crystal	symmetry	system	method	remark	result	experiment
tantalum(III) nitride (TaN)	P63/mmc, no. 194	-	DFT-PBEsol	-	volume per atom 10.5 Å³/atom	volume = 9.89 Å³/atom (diffraction)
Ni1 Ru1 Si4(101) slab	P4/mmm, no. 123	6.4 Å thick layer	DFT-PBE	-	average DOS within approximately ±0.2 eV of the Fermi level 0.423 states/eV per atom	-
monoclinic sodium nickel dioxide(100) slab	-	10.1 Å thick layer	DFT-HSE06	doubtful: this k-mesh is coarse for a metal	electron affinity (EA) 5.26 eV	-
boron nitride (BN)	P-6m2, no. 187	two-dimensional crystal, layer number N = 1	r²SCAN+rVV10	-	E_form -1.35 eV per atom	-
Nb1 Se8 Ta1 W2	Pmm2, no. 25	-	PBE+D3(BJ)	-	unit cell dimension a 3.350 Å; b 12.68 Å; lattice parameter c 5.809 Å	-
A15 niobium-three-tin	-	As_{Sn} defect, 12.5% As-doped	DFT-PBEsol	doubtful	average DOS within approximately ±0.4 eV of the Fermi level 0.981 states/eV per atom	-
B2 C1 Se1	-	two-dimensional crystal	HSE06@PBE	-	calculated Eg 1.45 eV	-
ordered TiSi0.5Ge0.5	Pmmm, no. 47	Ga_{Ge} defect, site fraction 1/8	DFT-PBEsol	-	unit cell dimension a 3.644 Å; b 3.782 Å; lattice parameter c 4.300 Å; average of the 12 shortest interatomic distances from the doping site 2.754 Å; volume change per atom -0.361 %	-
M'-yttrium orthotantalate(010) slab	-	16.3 Å thick layer	DFT-PBE	-	calculated Eg 4.14 eV	bulk YTaO4 (P2/c): band gap = 5.1 eV (powder, absorption edge and luminescence excitation)
cobalt disilicide (CoSi2)	-	(110)-cut slab, ~11 Å thick, outermost Si replaced by Pt	WC	-	calculated Eg 0.00 eV	-
Ni5Te8	P-3m1	Co substituting for Ni (site 3 of 3), 1 in 10	DFT-PBE	-	substitution energy E_sub -0.02 eV	-
calcium dihydride (CaH2)	Fm-3m, no. 225	(110)-oriented surface, 11.4 Å thick layer	DFT-PBEsol	-	ionization potential (IP) 2.87 eV	-
ordered AlAs0.5Sb0.5(11-20) slab	P3m1, no. 156	10.4 Å thick layer	PBE+D2	-	electron affinity (EA) 3.95 eV	-
O8 Si3 Ti1	P2/m, no. 10	Vac_{Ti}^{0} defect, 48-atom supercell	DFT-r2SCAN	doubtful: the moment doesn't fit the electron count, so bands are partly filled on this k-mesh	total spin moment ms of the cell 2.956 Bohr magnetons; largest local spin magnetic moment μ_spin 0.418 Bohr magnetons	-
Mg2Hg2TeSe3	R3m	P substituting for Se (site 2 of 3), 1 in 12	DFT-r2SCAN	doubtful: it includes the strain energy of another functional's geometry	substitution energy E_sub 1.78 eV	-
Si5Ge3	P-43m	-	DFT-PBE	doubtful	mixing energy relative to Ge and Si in the Fd-3m structure 25.75 meV per atom	-
Fe1 Mn1 Ni5 Pd1	Amm2, no. 38	-	LAK	doubtful: it includes the strain energy of another functional's geometry	E_form -0.17 eV per atom	-
ordered In0.5Ga0.5P	Cm, no. 8	-	GFN1-xTB (tight binding)	-	excess enthalpy over a mechanical mixture of P63mc GaP and P63mc InP -143.0 meV per atom	-
iron monoboride (FeB)	Pnma, no. 62	(001)-oriented surface, 7.9 Å thick layer	DFT-PBEsol	-	net spin moment 0.80 μ_B/atom	-
In3Ga3Al2N8	P3m1	neutral Ga vacancy (site 3 of 3), 48-atom cell	DFT (LDA)	doubtful: the moment doesn't fit the electron count, so bands are partly filled on this k-mesh	total spin moment ms of the cell 2.775 Bohr magnetons; largest local spin magnetic moment μ_spin 0.710 Bohr magnetons	-
titanium(IV) oxide (TiO2)	Pnma, no. 62	(001)-oriented surface, 13.6 Å thick layer	DFT-PBE	-	ionization potential (IP) 6.58 eV	TiO2 (P42/mnm): ionisation energy = 7.57 eV (single crystal, (001) face, UPS work function plus XPS valence-band edge)
zincblende gallium(III) antimonide(110) slab	F-43m, no. 216	4.3 Å thick layer	DFT-PBEsol	-	ionization potential (IP) 4.82 eV	ionisation energy = 4.91 eV ((110) face)
ordered Hf0.5Zr0.5Au2(100) slab	C2/m, no. 12	13.1 Å thick layer	DFT-PBE	-	work function Φ 4.66 eV	-
TaNbRu2	P2/m	(100) surface, 9.0 Å film	DFT-PBEsol	-	specific surface energy 2.47 J m-2	-
ordered PdTe0.5Se1.5	P21, no. 4	two-dimensional crystal, thickness of 2 layers	optB88-vdW	doubtful: it includes the strain energy of another functional's geometry	cleavage energy Ecl 0.50 J m-2	-
C54 titanium disilicide	-	-	PET-MAD-S 1.6 (machine-learned potential)	-	volume per atom 13.9 Å³/atom	volume = 14.14 Å³/atom (diffraction)
C2 Ta1 W1	P-6, no. 174	-	DFT-PBE	-	average DOS within approximately ±0.4 eV of the Fermi level 0.346 states/eV per atom	-
C3 Nb1 Ta2(001) slab	Immm, no. 71	14.3 Å thick layer	DFT-PBE	-	specific surface energy 3.30 J m-2	-
Ag1 As1 O2(001) slab	C2, no. 5	12.6 Å thick layer	DFT-PBE	-	ionization potential (IP) 5.06 eV	-
Si4 Ta1 Ti1(110) slab	F222, no. 22	4.1 Å thick layer	DFT-r2SCAN	doubtful	average DOS within approximately ±0.2 eV of the Fermi level 0.624 states/eV per atom	-
LaCu2Ge2	I4/mmm	Ru substituting for Cu, 1 in 10	DFT-PBE	-	substitution energy E_sub 0.15 eV	-
Pt1 Se3 Te1 Ti1	Cm, no. 8	two-dimensional crystal, layer number N = 1	rev-vdW-DF2	doubtful	work function Φ 4.56 eV	-